Calculated properties

Calculations on Al8P4As3Sb (P3m1, No. 156) with PET-MAD-S 1.6+D3(BJ) (machine-learned potential) (remark: without LO-TO splitting) yield a highest-frequency Γ mode without LO–TO splitting of 462 cm⁻¹.
With DFT-PBEsol, we obtain for HfV3C2N2 (Pmmm, No. 47) (remark: without LO-TO splitting) a highest-frequency Γ mode without LO–TO splitting of 729 cm⁻¹.
With DFT-PBEsol, we obtain for intermetallic InNiSn (P4/nmm, No. 129) (remark: without LO-TO splitting) a highest-frequency Γ mode without LO–TO splitting of 190 cm⁻¹.
With r2SCAN+D3(BJ), we obtain for orthorhombic CuGeO3 (Pmma) (+0.5% biaxial strain in the (001) plane) (remark: not the ground state; without LO-TO splitting) a highest-frequency Γ mode without LO–TO splitting of 867 cm⁻¹. In the lab, unstrained CuGeO3 (orthorhombic, non-dimerized, Pmma) shows a highest zone-centre phonon of 890.9 cm⁻¹ (single crystal, inelastic neutron scattering).
With DFT-PBEsol, we obtain for MgCd4S2Se3 (Imm2, No. 44) (+1.5% (001) biaxial strain) (remark: without LO-TO splitting) a highest-frequency Γ mode without LO–TO splitting of 324 cm⁻¹.
Calculations on K4Cu4SeS3 (Imm2) (+2.4% biaxial strain in the (010) plane) with DFT (r2SCAN) (remark: without LO-TO splitting) yield a highest-frequency Γ mode without LO–TO splitting of 278 cm⁻¹.
With DFT-PBEsol, we obtain for InAl3N3Sb (Pm, No. 6) (remark: without LO-TO splitting) a highest-frequency Γ mode without LO–TO splitting of 746 cm⁻¹.
Calculations on intermetallic Mg2PtZn3 (R-3m, No. 166) with BLYP (remark: without LO-TO splitting) yield a highest-frequency Γ mode without LO–TO splitting of 325 cm⁻¹.